DFT results

Compound & Symmetry & System & Theory & Bulk modulus K [GPa] & measured \\
\hline
AlInRb$_2$Se$_4$ & I$\bar{4}$2m, tetragonal & - & GGA-PBEsol & 23 & - \\
Pb$_3$CdSeTe$_3$ & P4/mmm, tetragonal & - & PET-OMat-S (machine-learned potential) & 40 & - \\
Al$_2$CoRh & Fm$\bar{3}$m, cubic & - & SevenNet-0 (machine-learned potential) & 189 & - \\
beta-tin Si & - & - & GGA-PBE & 107 & Si (Fd-3m): bulk modulus 99 GPa (experimental reference value) \\
Zr$_2$CuLaO$_6$ & P4/mmm, tetragonal & - & GGA-PBE & 160 & - \\
Sc2ZrAs2S2 & Pmmm & - & SevenNet-l3i5 (machine-learned potential) & 88 & - \\
Al$_2$RhNi & P4/mmm, tetragonal & - & GGA-PBEsol & 190 & - \\
rhombohedral Bi & - & - & MACE-MPA-0 (machine-learned potential) & 31 & bulk modulus 31 GPa (polycrystal) \\
Bi$_2$GaTl & P4/mmm, tetragonal & on the lattice of TlInBi2 & SevenNet-0 (machine-learned potential) & 28 & - \\
Mg$_4$S$_3$Te & Cm, monoclinic & - & PET-MAD-S 1.6 (machine-learned potential) & 51 & - \\
InS & P63/mmc & - & DFT-LDA & 35 & - \\
KF & Fm$\bar{3}$m, cubic & - & PW91 & 30 & bulk modulus 30.5 GPa (rocksalt, 293 K) \\
TiSiC2 & P63mc & - & PET-OMAD-S (machine-learned potential) & 180 & - \\
TaAs & I4$_1$md, tetragonal & - & PET-MAD-S 1.6 (machine-learned potential) & 151 & - \\
wurtzite CdSe & P63mc & - & PBE+D3(BJ) & 50 & bulk modulus 53.4 GPa \\
GaNi$_2$SrSi & I4mm, tetragonal & - & PET-OMat-S (machine-learned potential) & 63 & - \\